DFT results

According to DFT (r2SCAN), ScAuO2 (R-3m) (at 10 GPa) has a bulk modulus B0 of 192 GPa.

At the DFT (PBEsol) level, Mn5O8 (C2/m) (-1.2% uniaxial strain along [010]) (remark: doubtful: this method may have relaxed the cell to another structure than the given one) shows a strain energy per atom of 1.321 meV/atom and a uniaxial stress σ (positive in tension) of -3.325 GPa.

At the DFT (PBEsol) level, In2AlAs2Sb (Imm2) (+2.4% biaxial strain in the (010) plane, other dimensions held) shows a ⟨dNN⟩ of 2.641 Å, a distance from antimony to the closest atom in its first coordination shell of 2.677 Å and a maximum distance from Sb to its first-shell neighbors of 2.821 Å.

At the HSEsol level, monoclinic ThCN (C2/m) shows a theoretical band gap of 2.31 eV.

According to DFT (PBE), trigonal indium gallium antimonide InGaSb2 (P3m1) (at 2 GPa) has an a-axis lattice constant of 4.460 Å, a unit-cell parameter c of 7.377 Å, a calculated density of 5.594 g/cm^3, a ⟨dNN⟩ of 2.704 Å, a distance from indium to the closest atom in its first coordination shell of 2.783 Å and a maximum distance from In to its first-shell neighbors of 2.828 Å.

According to DFT (PBEsol), InPbSe2 (P4/mmm) (on the lattice of InPbS2) has a density of states within about 0.2 eV of the Fermi energy of 0.303 states/eV per atom and an average vF of 6.215 10⁵ m/s.

According to DFT (r2SCAN), Li3CaMnAs3 (R-3) (remark: doubtful: the gap is so narrow that the bands may be inverted) has an electron effective mass of 1.28 m_e.

According to DFT (PBEsol), orthorhombic indium gallium arsenide InGa5As6 (Pmm2) has an a-axis lattice constant of 4.050 Å, a unit-cell parameter b of 12.18 Å, a unit-cell parameter c of 5.723 Å, a calculated density of 5.368 g/cm^3, a ⟨dNN⟩ of 2.464 Å and a distance from arsenic to the closest atom in its first coordination shell of 2.443 Å.

At the DFT (PBE) level, cuprostibite (Cu2Sb) shows a cell volume per atom of 16.7 Å³/atom. In the lab, it shows a volume of 16.28 Å³/atom (diffraction).

At the PBE+D2 level, tetragonal vanadium oxide V2O5 (I4/mmm) shows a density of states within about 0.2 eV of the Fermi energy of 0.294 states/eV per atom.

At the DFT (PBEsol) level, a sheet of Hf2ZrS6 (-2% biaxial strain in its plane) shows a hole effective mass mh* harmonically averaged over directions of 0.228 m_e and an avg. in-plane σ2D (tension > 0) of -2.134 N/m.

According to DFT (PBEsol), TaNbO4 (Cmmm) has a bulk modulus B0 of 260 GPa.

At the DFT (PBEsol) level, zinc-blende CdS (F-43m) (+3% uniaxial strain along [001], other dimensions held) (remark: without LO-TO splitting) shows a highest-frequency Γ mode without LO–TO splitting of 225 cm-1. When CdS (F-43m) is measured, the highest zone-centre phonon is 246 cm⁻¹ (film, 4.1 nm, 100 K, in situ resonant Raman).

According to DFT (PBE), Hf4ZrC5 (R-3m) (+2% biaxial strain in the (0001) plane) has an a-axis lattice constant of 3.361 Å, a unit-cell parameter c of 39.92 Å, a calculated density of 11.04 g/cm^3, a ⟨dNN⟩ of 2.350 Å, a distance from carbon to the closest atom in its first coordination shell of 2.346 Å and a maximum distance from C to its first-shell neighbors of 2.369 Å.

At the MACE-MPA-0 (machine-learned potential) level, trigonal lanthanum yttrium scandium oxide LaY2ScO6 (P3m1) shows an elastic constant C11 of 183.7 GPa, an elastic constant C12 of 158.2 GPa, an elastic constant C13 of 91.93 GPa, an elastic constant C33 of 154.9 GPa and an elastic constant C44 of 57.67 GPa.

According to PET-OMat-S (machine-learned potential), RbCd4P3 (R-3m) (on the lattice of KCd4P3) has a lowest zone-center optical phonon frequency (negative if imaginary) of 41.17 cm-1.

According to DFT (PBEsol), hexagonal PtAg intermetallic (P-6m2) has a calculated density of 16.08 g/cm^3, a ⟨dNN⟩ of 2.758 Å, an a-axis lattice constant of 2.758 Å, a unit-cell parameter c of 4.750 Å and an average distance from the Pt site to its 12 nearest neighbors of 2.808 Å.

According to PET-OMAD-S (machine-learned potential), rhombohedral cobalt nickel silicide Co3NiSi8 (R-3m) (-1% uniaxial strain along [11-20]) has a strain energy per atom of 0.849 meV/atom and a uniaxial stress σ (positive in tension) of -2.153 GPa.

At the PET-OMat-S (machine-learned potential) level, cubic Ni3RhAl4 intermetallic (Im-3m) shows a lowest zone-center optical phonon frequency (negative if imaginary) of 109.2 cm-1.

At the DFT-LDA level, NaLaTi2O6 (I-42m) (remark: doubtful: it includes the strain energy of another functional's geometry) shows a formation energy per atom of -3.37 eV per atom.

According to DFT (r2SCAN), tetragonal Ge2SnTiO6 (P4mm) has a theoretical minimum direct band gap of 2.892 eV.

According to DFT (PBE), trigonal lanthanum scandium gallium nitride LaScGaN3 (P3m1) (on the lattice of YScGaN3) has a ⟨dNN⟩ of 2.239 Å and an average distance from the La site to its 6 nearest neighbors of 2.458 Å.

According to MACE-MPA-0 (machine-learned potential), t-ZrO2 (+2.4% uniaxial strain along [001], other dimensions held) has a lowest zone-center optical phonon frequency (negative if imaginary) of -56.51 cm-1.

According to DFT (PBE), tetragonal TaRu intermetallic (P4/mmm) (+2.4% uniaxial strain along [100]) has a density of states within about 0.2 eV of the Fermi energy of 1.041 states/eV per atom, an average vF of 4.541 10⁵ m/s, a strain energy per atom of 5.783 meV/atom and a uniaxial stress σ (positive in tension) of 4.847 GPa.